[PBEsol] Rb2TlBr3 in Immm: harmonic average of the effective mass of holes over crystal directions = 0.997 mₑ, GH = 7.10 GPa, Young's modulus (Voigt–Reuss–Hill average) = 18.57 GPa, Poisson's ratio (Hill) = 0.308, longitudinal sound velocity vl (polycrystalline) = 2.402 km s⁻¹
[SevenNet-l3i5 (machine-learned potential)] Ba4Cu2Au in P1, P1 configuration: bulk modulus B = 13 GPa
[r2SCAN] HgB2GeO6 in R-3, biaxial ε∥ = -0.75%, (11-20) plane: electron effective mass m* = 0.49 mₑ
[MACE-MPA-0 (machine-learned potential)] Fe3Zn in Immm: volume per atom = 12.3 Å3/atom
[r2SCAN] ScCu2Zn in P4/mmm: DOS near EF (about ±0.2 eV) = 0.463 states/eV per atom, mean Fermi speed = 5.970 10⁵ m/s, GH = 42.59 GPa, Young's modulus (Voigt–Reuss–Hill average) = 113.0 GPa, elastic tensor component C11 = 131.7 GPa, elastic tensor component C12 = 91.68 GPa
[HSE06] BeSe2 in Pnnm, 4 GPa: distance from Se to its farthest first-shell neighbor = 2.418 Å, ΔV/V = -4.605 %
[SevenNet-0+D3(BJ) (machine-learned potential)] BeMg2SeTe2 in Imm2: minimum optical phonon frequency ω_min at the Γ point (imaginary modes negative) = 35.82 cm^-1
[r2SCAN+D3(BJ)] HfVS4 in C2/m: net magnetization = 0.17 μB per atom
[HSE06] K2MgZrSe3S in Pm: unit-cell parameter a = 6.903 Å, lattice parameter b = 3.935 Å, c lattice constant = 7.845 Å, density = 3.774 g/cm³, mean NN distance = 2.807 Å
[SOGGA] LiIrSi2O6 in R3: volume per atom = 8.5 Å3/atom
[r2SCAN] Mn5Pb2Al in I4/mmm (remark: doubtful): bulk modulus B = 62 GPa
[mBEEF] B2 NiTi in Pm-3m: DOS near EF (about ±0.2 eV) = 1.215 states/eV per atom, mean Fermi speed = 3.609 10⁵ m/s
[N12] CsTlRuBr6 in I-4m2: net magnetization = 0.22 μB per atom
[PBEsol] RbCuInF6 in P-31m: formation energy per atom = -2.14 eV atom⁻¹
[r2SCAN+SOC] ZrHfGa4 in P6/mmm: DOS near EF (about ±0.2 eV) = 0.161 states/eV per atom
[r2SCAN] AgInS2 in Ama2: formation energy per atom = -0.52 eV atom⁻¹
[vdW-DF-C09] Ni3PtAg5 in Imm2, ferromagnetic order: DOS near EF (about ±0.4 eV) = 1.020 states/eV per atom, spin polarisation of the electronic states near the Fermi level = -31.63 %, largest atomic spin magnetic moment = 0.375 μ_B
[PBEsol] HfZrN2 in C2/m, -1% biaxial strain in the (001) plane: volume per atom = 11.4 Å3/atom
[HSE06] LuFeSi in P-62m (remark: doubtful: the cell isn't fully relaxed): DOS near EF (about ±0.2 eV) = 0.253 states/eV per atom, spin polarisation of the electronic states near the Fermi level = -32.98 %, largest atomic spin magnetic moment = 3.133 μ_B, ΔE (vs. Pnma phase) = -413.5 meV per atom
[rev-vdW-DF2] Bi2Te3 in C2/m, 0.5 GPa: unit-cell parameter a = 15.67 Å, lattice parameter b = 4.339 Å, c lattice constant = 9.843 Å, density = 7.969 g/cm³, mean NN distance = 2.995 Å, shortest Bi nearest-neighbour distance = 2.981 Å; vs expt.: Bi2Te3 (rhombohedral, R-3m) at ambient pressure: density = 7.7 g/cm³ (293 K)
[r2SCAN] Cd4Pd6SnPb in C2/m: DOS near EF (about ±0.4 eV) = 0.366 states/eV per atom
[r2SCAN+rVV10] Co4ZnGaN2 in P-6m2: DOS near EF (about ±0.2 eV) = 0.418 states/eV per atom
[PBEsol] Y5Mo2O12 in C2/m: DOS near EF (about ±0.4 eV) = 0.167 states/eV per atom, spin polarisation of the electronic states near the Fermi level = 25.09 %, largest atomic spin magnetic moment = 0.185 μ_B
[MACE-MPA-0 (machine-learned potential)] Ti2Mg5 in R-3m: volume per atom = 20.9 Å3/atom
[r2SCAN] Cs3RbRhO4 in Cm: net magnetization = 0.33 μB per atom
[HSE06+D3(BJ)] C9H7N3 in P-1: calculated lowest direct band-gap energy E_dir = 2.985 eV
[GW (G0W0@r2SCAN)] In2Ga2Te3S3 in Cm: calculated lowest direct band-gap energy E_dir = 1.161 eV
[MACE-MPA-0 (machine-learned potential)] Co2PtNi in P4/mmm: formation energy per atom = -0.06 eV atom⁻¹
[DD-r2SCANH] As4Te3S3 in Cm, +2.4% biaxial strain in the (001) plane: calculated lowest direct band-gap energy E_dir = 1.172 eV
[r2SCAN+D3(BJ)] C3H12GaN in R3m, 4 GPa: volume per atom = 7.4 Å3/atom; vs expt.: C3H12GaN (R3m) at ambient pressure: volume = 9.78 Å³/atom (150 K, diffraction)
[r2SCAN] Ga3B2SbN3As3 in P31m, 4.5 GPa: ΔV/V = -3.935 %
[evGW0@r2SCAN] ScGaB2O6 in R-3: calculated E_gap = 8.09 eV